First-principles data

compound  symmetry  method  result  experiment
cubic Laves phase ZrCo2  -  r2SCAN  volume 14.0 Å^3/atom  volume = 13.89 Å³/atom (diffraction)
MgRh2Ga  P4/mmm  r2SCAN  Rh 4d PDOS per atom integrated over occupied states 8.6; occupied Rh 4d band centre relative to EF -2.25 eV; Ga 4s PDOS per atom integrated over occupied states 1.1; occupied Ga 4s band centre relative to EF -7.25 eV; Ga 4p PDOS per atom integrated over occupied states 2.2; occupied Ga 4p band centre relative to EF -3.82 eV  -